DFT (LDA) predicts that silver aluminum sulfide (AgAlS₂) (R3m, No. 160) has a calculated smallest valence-to-conduction band gap at the same k-point of 1.523 eV. In the lab, AgAlS2 (I-42d) shows a band gap of 3.13 eV (single crystal, room-temperature gap). DFT-PBEsol gives FrScO2 (I-42d) a θD from elastic constants of 190.1 K. HSE12s predicts that TiAs (P-6m2) has a mean atomic volume of 17 Å^3/atom. mBEEF predicts that Hf₄NiAl (I422, No. 97) has an electronic DOS in a window of about ±0.2 eV centered on the Fermi energy of 1.063 states/eV per atom. r2SCAN+D3(BJ) predicts that ordered W₀.₂₅Mo₀.₇₅S₂ (P6̄m2, No. 187) (under +1.12% shear between [11̄00] and [0001]) has an average nearest-neighbor distance ⟨dNN⟩ of 2.401 Å, a shortest S nearest-neighbour distance of 2.400 Å and a longest center-to-vertex distance in the S coordination polyhedron of 2.405 Å. DFT (LDA) gives Hf2ZrVN4 (Pmm2) (remark: doubtful: it includes the strain energy of another functional's geometry) a heat of formation of -1.8 eV atom⁻¹. PBE0-1/3 gives Pb₃S₂Se (Immm, No. 71) a calculated band gap Eg of 1.5 eV. r2SCAN+D3(BJ)-ATM predicts that NaLa2TaS6 (R3) has a relative permittivity εr (electronic contribution, averaged over directions) of 6.584, a zero-frequency electronic refractive index (directional average) of 2.566 and a ne − no of -0.012. DFT (LDA) predicts that MgInGaHfO₆ (R3, No. 146) (remark: doubtful: it includes the strain energy of another functional's geometry) has a heat of formation of -2.7 eV atom⁻¹. HSE06+D3(BJ) gives TiSnPtS₆ (P3m1, No. 156) an elastic modulus C33 of 45.81 GPa, an elastic modulus C44 of 19.08 GPa and a Poisson's ratio from the Hill-averaged bulk and shear moduli of 0.229. HSE06+D3(BJ) predicts that Al₂GaP₃Ge₃S₃ (P31m, No. 157) has a mean atomic volume of 21 Å^3/atom. GFN1-xTB (tight binding) gives ordered AlP₀.₄As₀.₄Sb₀.₂ (I4̄m2, No. 119) a min. optical phonon freq. at Γ (imag. as negative) of 17.77 cm^-1. HISS predicts that CoMo3 (Immm) has an electronic DOS in a window of about ±0.2 eV centered on the Fermi energy of 0.478 states/eV per atom, a spin polarization near the Fermi level of -0.58 % and a maximum site-projected spin moment of 2.087 μB. BLYP+D3 predicts that Rb₂Cs₂OBr₂ (I4/mmm, No. 139) has a modulus of rigidity (Hill average) of 8.26 GPa, a Hill-averaged Young's modulus of 21.45 GPa, an elastic modulus C11 of 36.71 GPa, an elastic modulus C12 of 7.94 GPa and an elastic modulus C13 of 9.85 GPa. rev-vdW-DF2 predicts that aluminum monoselenide (AlSe) (R3m, No. 160) has a heat of formation of -0.8 eV atom⁻¹. DFT-r2SCAN predicts that Ba2BiSbO6 (R-3) (+2% biaxial strain in the (0001) plane) has a calculated band gap Eg of 2.3 eV. DFT-HSE06 predicts that ordered FrMnBr₀.₅Cl₂.₅ (Amm2, No. 38) (remark: not the ground state) has a mean atomic volume of 32 Å^3/atom. PET-OMAD-S (machine-learned potential) gives IrGe (R-3m) a mean atomic volume of 17 Å^3/atom. When IrGe (Pnma) is measured, the volume is 15.37 Å³/atom (diffraction). DFT-r2SCAN gives Ca₂Cd₃Se₄Te (Cm, No. 8) a min. optical phonon freq. at Γ (imag. as negative) of 26.43 cm^-1. PET-OMAD-S (machine-learned potential) gives Mg₃ZrTi₂N₆ (C2/m, No. 12) a mean atomic volume of 10 Å^3/atom. r2SCAN+D3(BJ) gives TiO3 (Cmcm) (remark: doubtful) a me* of 2.90 m_e. DFT-PBEsol gives tantalum digermanide (TaGe₂) (P6₂22, No. 180) (under +2.25% shear between [0001] and [11̄00]) a min. optical phonon freq. at Γ (imag. as negative) of 71.88 cm^-1. DFT-r2SCAN predicts that beryllium telluride (BeTe) (F4̄3m, No. 216) (under biaxial strain of +1% in the (111) plane) has a calculated smallest valence-to-conduction band gap at the same k-point of 3.937 eV. Experiment gives unstrained BeTe (zinc blende, F-43m) a smallest direct gap of 4.1 eV (300 K, optical reflection). DFT-r2SCAN gives chromium diphosphide (CrP₂) (P6̄m2, No. 187) a mean atomic volume of 14 Å^3/atom.